[PBE] hafnium nitride (HfN) in P6₃/mmc, -0.8% uniaxial strain along [0001] (remark: without LO-TO splitting): highest optical phonon frequency at Γ = 658 cm⁻¹
[SevenNet-0 (machine-learned potential)] MoFeGa in I4mm, +2.4% uniaxial strain along [001] (remark: doubtful: it relaxed to a cell whose proportions differ from the given one's by over 8%): strain-induced change in total energy = 1.741 meV atom⁻¹, uniaxial normal stress (compression negative) = 1.731 GPa
[GW (G₀W₀@PBE)] alpha-alane (aluminum hydride), at 4.5 GPa: calculated VBM–CBM gap = 4.82 eV; vs observed: AlH3 (R-3c) at ambient pressure: optical gap = 3.72 eV (powder, UV-vis diffuse reflectance absorption edge)
[SevenNet-l3i5 (machine-learned potential)] Ni₃PtGe₂Si₂ in Pm, at 1.5 GPa: volume per atom = 13.6 Å³/atom